MoGa₁₂ (Im-3) was studied in r2SCAN (remark: doubtful), where its Poisson's ratio (Hill average) equals 0.230, its longitudinal speed of sound in a polycrystal equals 4.884 km/s, its transverse speed of sound in a polycrystal equals 2.893 km/s and its elastic Debye temperature equals 366.1 K. Rb₂NaFeBr₆ (Fm-3m) (constrained to the Cs₂NaFeBr₆ lattice) was studied in PBEsol, where its Poisson's ratio (Hill average) equals 0.307, its longitudinal speed of sound in a polycrystal equals 2.644 km/s, its transverse speed of sound in a polycrystal equals 1.395 km/s and its elastic Debye temperature equals 146.8 K. half-Heusler ZrNiSn (F-43m) was studied in WC, where its Poisson's ratio (Hill average) equals 0.254, its longitudinal speed of sound in a polycrystal equals 5.495 km/s, its transverse speed of sound in a polycrystal equals 3.156 km/s and its elastic Debye temperature equals 393.6 K. Experiment gives it a Poisson's ratio of 0.249 (half-Heusler, polycrystal, RUS) and a Debye temperature of 398 K (from elastic constants, speeds of sound). Within r2SCAN, Sr₂CdSeO₆ (Fm-3m) (constrained to the Ba₂CdSeO₆ lattice) is found to have a Poisson's ratio (Hill average) of 0.312, a longitudinal speed of sound in a polycrystal of 5.298 km/s, a transverse speed of sound in a polycrystal of 2.771 km/s and an elastic Debye temperature of 385.5 K. Within HSE06, HfSb (P2₁3) is found to have a Poisson's ratio (Hill average) of 0.270, a longitudinal speed of sound in a polycrystal of 4.276 km/s, a transverse speed of sound in a polycrystal of 2.402 km/s and an elastic Debye temperature of 284.1 K. Within PBEsol, LaTaN₂O (P3₂21) is found to have a Poisson's ratio (Hill average) of 0.285, a longitudinal speed of sound in a polycrystal of 6.289 km/s, a transverse speed of sound in a polycrystal of 3.451 km/s and an elastic Debye temperature of 486.0 K. TiCu₄Cd (F-43m) (constrained to the ZrCu₄Cd lattice) was studied in PBEsol, where its Poisson's ratio (Hill average) equals 0.283, its longitudinal speed of sound in a polycrystal equals 4.827 km/s, its transverse speed of sound in a polycrystal equals 2.656 km/s and its elastic Debye temperature equals 365.5 K. Within r2SCAN, Ti₄CrMoFe₂ (P4/mmm) is found to have a Poisson's ratio (Hill average) of 0.328, a longitudinal speed of sound in a polycrystal of 6.467 km/s, a transverse speed of sound in a polycrystal of 3.269 km/s and an elastic Debye temperature of 455.6 K. Pb2NbIrO6 (Fm-3m) was studied in LDA, where its Poisson's ratio (Hill average) equals 0.420, its longitudinal speed of sound in a polycrystal equals 5.036 km/s, its transverse speed of sound in a polycrystal equals 1.866 km/s and its elastic Debye temperature equals 272.1 K. Rb₂GeBr₃Cl₂I (P1) was studied in PBEsol, where its Poisson's ratio (Hill average) equals 0.321, its longitudinal speed of sound in a polycrystal equals 2.197 km/s, its transverse speed of sound in a polycrystal equals 1.129 km/s and its elastic Debye temperature equals 119.1 K. Within HSE06, SrGeBr₆ (Fm-3m) is found to have a Poisson's ratio (Hill average) of 0.362. Within r2SCAN, BaLaPt4 (F-43m) is found to have a Poisson's ratio (Hill average) of 0.350, a longitudinal speed of sound in a polycrystal of 3.711 km/s, a transverse speed of sound in a polycrystal of 1.780 km/s and an elastic Debye temperature of 217.7 K.